{"formula": "Hf4N3", "sg": "I4/mmm", "case": "in the Nb4N3 lattice", "xc": "PBEsol", "electron-phonon resistivity at 300 K [μΩ-cm]": 26.1}
{"formula": "ordered Ga0.25Al0.75P0.5Sb0.5", "sg": "P-4m2", "case": "+2% [001] uniaxial strain, lateral dimensions fixed", "xc": "PBEsol", "lowest zone-center optical phonon frequency (negative if imaginary) [1/cm]": 51.94}
{"formula": "SrZnS2O8", "sg": "P-3m1", "xc": "RS-DDH", "calculated minimum vertical band gap [eV]": 9.055}
{"formula": "MgTi5", "sg": "P-6m2", "case": "under 10 GPa pressure", "xc": "PBEsol", "calculated band gap [eV]": 0.00}
{"formula": "ThCr2Si2-type BaRh2As2", "xc": "HISS", "remark": "without LO-TO splitting", "ω_max(Γ) [1/cm]": 264}
{"formula": "GaB3N4", "sg": "P-43m", "xc": "RPA@r2SCAN", "formation energy per atom [eV per atom]": -0.79}
{"formula": "TlBiS2", "sg": "R3m", "xc": "SCAN", "V/N [Å³/atom]": 27.5, "expt.": "TlBiS2 (R-3m): volume 26.59 Å³/atom (295 K, diffraction)"}
{"formula": "MgTe", "sg": "P42/mnm", "case": "at 1.5 GPa", "xc": "LDA", "remark": "without LO-TO splitting", "ω_max(Γ) [1/cm]": 287}
{"formula": "ordered K0.75Rb0.25TlS", "sg": "P3m1", "xc": "LDA", "mh* (harmonic average over directions) [m_0]": 0.938, "E_mix (ref. RbTlS and KTlS, both P3m1) [meV atom⁻¹]": 0.673}
{"formula": "Pb4CdS5", "sg": "R-3m", "xc": "PBEsol", "elastic Debye temperature θD [K]": 218.1}
{"formula": "tetragonal silver indium disulfide", "case": "+2% uniaxial strain parallel to [100]", "xc": "PBEsol", "V/N [Å³/atom]": 23.9, "expt.": "unstrained AgInS2 (I-42d): volume 24.16 Å³/atom (diffraction)"}
{"formula": "PdNiO2", "sg": "R-3m", "case": "(0001) biaxial strain, ε = +1%", "xc": "MACE-MPA-0 (machine-learned potential)", "energy relative to the unstrained structure [meV atom⁻¹]": 1.221, "average in-plane stress (tensile positive) [GPa]": 1.750}
{"formula": "LaCu4In", "sg": "F-43m", "case": "(001)-plane biaxial strain: +2%, cell clamped out of plane", "xc": "LDA", "calculated band gap [eV]": 0.00}
{"formula": "A15 Ta3Au", "case": "+0.5% uniaxial strain parallel to [001]", "xc": "LAK", "density of states within about 0.2 eV of the Fermi energy [states/eV per atom]": 1.235}
{"formula": "Sr3NF3", "sg": "Pm-3m", "xc": "r2SCAN", "calculated minimum vertical band gap [eV]": 1.499}
{"formula": "CsCu2BiCl6", "sg": "R-3", "xc": "r2SCAN", "formation energy per atom [eV per atom]": -1.16}
{"formula": "Heusler TiCu2Al", "case": "(110) biaxial strain, ε = +2%", "xc": "PBEsol", "density of states within about 0.2 eV of the Fermi energy [states/eV per atom]": 0.436, "average Fermi velocity [10⁵ m/s]": 4.838, "energy relative to the unstrained structure [meV atom⁻¹]": 9.085, "average in-plane stress (tensile positive) [GPa]": 5.315}
{"formula": "RbAlTe2", "sg": "C2/c", "xc": "mBEEF", "remark": "doubtful: it relaxed to a cell whose proportions differ from the given one's by over 8%", "V/N [Å³/atom]": 41.4}
{"formula": "rhombohedral bismuth iron oxide", "case": "(10-10)-plane biaxial strain: +2%, cell clamped out of plane", "xc": "LDA", "maximum local spin moment [Bohr magnetons]": 3.865, "expt.": "unstrained BiFeO3 (rhombohedrally distorted perovskite, R3c): ordered moment 4.11 μB (single crystal, for Fe)"}
{"formula": "MoPt2", "sg": "Immm", "case": "-1% uniaxial strain parallel to [100]", "xc": "HSE06", "density of states within about 0.2 eV of the Fermi energy [states/eV per atom]": 0.480, "average Fermi velocity [10⁵ m/s]": 6.609, "energy relative to the unstrained structure [meV atom⁻¹]": 1.938, "σ (uniaxial, tension positive) [GPa]": -4.333}
{"formula": "K2SrMg2S4", "sg": "C2/m", "xc": "PBEsol", "static dielectric constant": 9.6}
{"formula": "MgPb2Sn2S5", "sg": "R3m", "xc": "HSE06", "remark": "doubtful", "calculated minimum vertical band gap [eV]": 0.579}
{"formula": "ordered Mg0.25Cd0.25Hg0.5Se", "sg": "P3m1", "xc": "r2SCAN-L", "V/N [Å³/atom]": 29.0}
{"formula": "Y2VAsO8", "sg": "I-4m2", "xc": "r2SCAN", "length of lattice vector a [Å]": 7.098, "lattice parameter c [Å]": 6.292, "theoretical density [g/cm3]": 4.522, "mean nearest-neighbour distance [Å]": 1.798}
{"formula": "PbHg2MgTe4", "sg": "I-4", "xc": "r2SCAN", "lowest zone-center optical phonon frequency (negative if imaginary) [1/cm]": 18.68}
{"formula": "PdRh2Al3", "sg": "P-3m1", "xc": "PBEsol+DMFT", "max. long-lived d moment (PM state) [Bohr magnetons]": 0.072, "largest instantaneous d-shell magnetic moment [Bohr magnetons]": 1.111, "quasiparticle mass renormalization": 1.078}
{"formula": "NbAlW10", "sg": "P-1", "xc": "HISS", "V/N [Å³/atom]": 15.8}
{"formula": "Ga2AlB3N2P4", "sg": "Cm", "case": "(001) biaxial strain, ε = +0.75%", "xc": "PET-OMAD-S (machine-learned potential)", "lowest zone-center optical phonon frequency (negative if imaginary) [1/cm]": 93.12}
{"formula": "NbRuNiAl", "sg": "F-43m", "xc": "r2SCAN", "theoretical density [g/cm3]": 8.266, "mean nearest-neighbour distance [Å]": 2.633, "length of lattice vector a [Å]": 6.080, "mean Nb-site bond distance (CN = 8) [Å]": 2.633}
{"formula": "wurtzite AlAs", "sg": "P63mc", "case": "at 3 GPa", "xc": "HSE03", "calculated minimum vertical band gap [eV]": 2.481, "expt.": "AlAs (F-43m) at ambient pressure: smallest direct gap 3.13 eV"}
{"formula": "gadolinium orthovanadate", "sg": "I41/amd", "xc": "PBE0", "maximum local spin moment [Bohr magnetons]": 6.948}
{"formula": "Nb4Rh4Sn3Sb", "sg": "P-43m", "case": "(111) biaxial strain, ε = -1%", "xc": "HSE03", "density of states within about 0.4 eV of the Fermi energy [states/eV per atom]": 0.750, "energy relative to the unstrained structure [meV atom⁻¹]": 3.338, "average in-plane stress (tensile positive) [GPa]": -2.800}